Simulation summary

Task: estimate the HSE06 result for MoCoRhCu (space group I-4m2, No. 119).
Answer: V/N 13 A^3/atom

Task: estimate the r2SCAN result for Zr6CuGaGe (space group P-6, No. 174).
Answer: V/N 20 A^3/atom

Q: What does SevenNet-l3i5 (machine-learned potential) give for Sc2PtPd (space group Fm-3m, No. 225)?
A: The V/N is 18 A^3/atom.

Task: estimate the rVV10 result for La4HF3Cl8 (space group Imm2, No. 44).
Answer: V/N 24 A^3/atom

Task: estimate the MACE-MPA-0 (machine-learned potential) result for ZnSiO3 (space group R3c, No. 161).
Answer: V/N 9 A^3/atom
In experiments on ZnSiO3 (C2/c), the volume is 11.05 Å³/atom (diffraction).

Q: What does MACE-MPA-0 (machine-learned potential) give for La3ZnIn2 (space group P-3m1, No. 164)?
A: The V/N is 30 A^3/atom.

Q: What does PET-OMat-S (machine-learned potential) give for AuAg5 (space group P-62m, No. 189)?
A: The V/N is 18 A^3/atom.

Task: estimate the PBEsol result for TiRhCu2 (space group I4/mmm, No. 139).
Answer: V/N 13 A^3/atom

Task: estimate the r2SCAN result for VPt7 (space group I4/mmm, No. 139).
Answer: V/N 15 A^3/atom

Task: estimate the PBEsol result for Y2S2Te (space group Immm, No. 71).
Answer: V/N 29 A^3/atom

Task: estimate the WC result for SrLaZn2Si2 (space group P-3m1).
Answer: V/N 23 A^3/atom

Q: What does PET-OMat-S (machine-learned potential) give for BaTeS3 (space group Pnma, No. 62)?
A: The V/N is 30 A^3/atom.

Task: estimate the PBEsol result for BaCaCoN2 (space group C2/m, No. 12).
Answer: V/N 18 A^3/atom

Q: What does PET-OMat-S (machine-learned potential) give for MnCo10Ni (space group Pmm2)?
A: The V/N is 11 A^3/atom.

Task: estimate the optB88-vdW result for YPb3 (space group Pm-3m, No. 221).
Answer: V/N 30 A^3/atom
As measured, YPb3 (Pm-3m) has a volume of 27.89 Å³/atom (diffraction).

Task: estimate the MACE-MPA-0 (machine-learned potential) result for Ga2AlB2As5 (space group Cm, No. 8).
Answer: V/N 19 A^3/atom